When LiF [No. 194] is calculated with DFT (r2SCAN), the volume is 8.0 Å³/atom. As measured, LiF (Fm-3m) has a volume of 8.17 Å³/atom (diffraction).
We ran DFT (r2SCAN) on the Ga2Ni15FeSb2(0001) surface [No. 166] and found that its surface energy is 1.49 J/m2.
We ran DFT (r2SCAN) on YSc5ZrC4Sb2HF [No. 160] and found that its density is 5.09 g/cm³, its energy above competing phases is 85 meV/atom, its cohesive energy is 5.71 eV/atom and its states at Fermi level is 0.19 per eV per atom.
When the Ga2ScAu2AgO6(1 3 -1) surface [No. 12] is calculated with DFT (r2SCAN), the surface energy is 0.80 J/m2.
We ran r2SCAN+rVV10 on BiPtLi [No. 194] and found that its shear modulus is 13 GPa and its Young's modulus is 36 GPa.
When H2BPO5 [No. 1] is calculated with r2SCAN+rVV10, the net moment is 0.00 μB/atom.
When Ga2IrCa3Ba3 [No. 189] is calculated with DFT (r2SCAN), the energy of formation is -0.28 eV/atom.
We ran r2SCAN+rVV10 on Be2W3P4N12 [Cmcm] and found that its shear modulus is 93 GPa and its Young's modulus is 226 GPa.
We ran HSE06+D3 on Mg3Cs4As2S2 [No. 66] and found that its energy of formation is -0.97 eV/atom.
We ran DFT (r2SCAN) on the (001) surface of BaZrIr4Al3 [P4/mmm] and found that its surface energy is 1.02 J/m2.
We ran DFT (r2SCAN) on ZnPt2Fe [No. 139] and found that its density is 15.05 g/cm³, its energy above competing phases is 0 meV/atom, its cohesive energy is 4.86 eV/atom and its states at Fermi level is 0.21 per eV per atom.
When MgS [No. 99] is calculated with DFT (r2SCAN), the net moment is 0.00 μB/atom.
We ran DFT (r2SCAN) on the Pt2Ta(0 0 1) surface [No. 71] and found that its work function is 5.24 eV.
When ErMgNi [P-62m] (no spin) is calculated with DFT (r2SCAN), the energy of formation is -0.28 eV/atom.
When InCaTe2 [No. 123] is calculated with r2SCAN+rVV10, the volume is 31.1 Å³/atom.
We ran derived from HSE06, and from the study of a defect (r2SCAN+rVV10, against HSE06's band edges, with one trapped carrier's self-interaction removed) on Li_Zn in Zn3Cu2Br8 [No. 81] and found that its distance of the dopant's acceptor level from the nearer band edge is 0.95 eV.